First-principles data

Within PBEsol, HfZrN2 [P-6m2] (remark: without LO-TO splitting) is found to have an ω_max(Γ) of 656 1/cm. ordered In₀.₅Al₀.₅P₀.₅As₀.₅ [R3m] ([11̄00]–[0001] shear strain: +4.5%) was studied in GFN1-xTB (tight binding), where its E_strain equals 2.226 meV/atom and its τ_shear equals 0.735 GPa. Within r2SCAN, A15 Nb₃Ga is found to have a volume per atom of 17 Å³/atom. As measured, it has a volume of 17.21 Å³/atom (diffraction). Within PBE+D3(BJ), VSnS₂Se₂ [P3m1] (ε_biax = +1% in the (0001) plane) is found to have a (0001) out-of-plane strain of -0.885 %. Within PET-OMAD-S+D3(BJ) (machine-learned potential), AuBiAsBr [R3m] is found to have an E_form of 0.1 eV/atom. nickel hydride (NiH) [P4₂/mmc] was studied in PBE, where its volume per atom equals 7 Å³/atom. Within MACE-MPA-0 (machine-learned potential), ScInC₃N₆ [R3c] is found to have a minimum optical phonon frequency ω_min at the Γ point (imaginary modes negative) of 70.68 1/cm. AgCuAl [Imm2] (at a pressure of 3 GPa) was studied in r2SCAN, where its mean density of states in a window of roughly ±0.2 eV centred on E_F equals 0.204 states/eV per atom and its ⟨v_F⟩ equals 11.79 10⁵ m/s. Within MS2, TiWCN [R3m] is found to have a volume per atom of 10 Å³/atom. Within rigid-ion Morse (force field), ordered Sn₀.₅Ge₀.₅O₂ [Cmmm] (ε_biax = +2% in the (001) plane) is found to have a volume per atom of 11 Å³/atom. MnFePtPd₅ [Pmmm] (in the unit cell of MnFePtNi₅) was studied in LDA, where its net magnetization equals 1.0 μB/atom. Within r2SCAN, ordered Zr₀.₅Hf₀.₅Si [Pmmm] (remark: doubtful) is found to have a ⟨v_F⟩ of 4.075 10⁵ m/s. Si₃CGe₂ [P3m1] (ε_biax = -1.5% in the (101̄0) plane) was studied in GFN1-xTB (tight binding), where its computed electronic band gap equals 0.0 eV. Within PBE, YScInN₃ [Cmcm] is found to have a CBM effective mass of 0.41 m_0. ordered Si₀.₅Ge₀.₅ [C2/c] was studied in PBEsol, where its relative energy E_rel (reference: Pmma ordering) equals -2.886 meV/atom. ordered Ga₀.₇₅Al₀.₂₅P₀.₂₅Sb₀.₇₅ [P3m1] was studied in SevenNet-l3i5 (machine-learned potential), where its volume per atom equals 27 Å³/atom. MnZn₃ [Pm3̄m] was studied in PBE (remark: not the ground state), where its mean density of states in a window of roughly ±0.2 eV centred on E_F equals 0.546 states/eV per atom, its ⟨v_F⟩ equals 4.840 10⁵ m/s, its spin polarization around the Fermi energy equals -16.18 %, its max. atomic spin moment m_s equals 2.659 μB, its shear modulus (VRH average) equals 48.79 GPa and its VRH Young's modulus equals 123.8 GPa. In experiments on MnZn3 (α), the ordered moment is 2.5 μB (for Mn, neutron diffraction). cubic zirconia (at a pressure of 2 GPa) was studied in SevenNet-0 (machine-learned potential), where its minimum optical phonon frequency ω_min at the Γ point (imaginary modes negative) equals 202.3 1/cm. ordered CuIn₀.₅Ga₀.₅O₂ [P3̄m1] ([11̄00] axis strained uniaxially by +1.2%) was studied in MACE-MPA-0 (machine-learned potential), where its E_strain equals 0.742 meV/atom and its uniaxial stress (tension positive) equals 1.527 GPa. Ge₂Sb₂S₅ [Cm] was studied in PET-OMat-S (machine-learned potential), where its E_form equals -0.2 eV/atom. LaGaBi₂O₆ [R3] was studied in MACE-MPA-0+D3(BJ) (machine-learned potential), where its shear modulus (VRH average) equals 34.32 GPa, its VRH Young's modulus equals 93.02 GPa, its elastic tensor component C11 equals 196.0 GPa, its elastic tensor component C12 equals 130.0 GPa, its elastic tensor component C13 equals 76.62 GPa and its elastic tensor component C33 equals 102.2 GPa. Within MACE-MPA-0 (machine-learned potential), TiHf₃C₃N [R3m] is found to have an elastic tensor component C44 of 182.1 GPa. VFe₂Rh [R3̄m] was studied in PBE, where its volume per atom equals 12 Å³/atom. double perovskite Ba₂ScTaO₆ [Fm3̄m] was studied in PBEsol, where its low-frequency dielectric constant equals 42.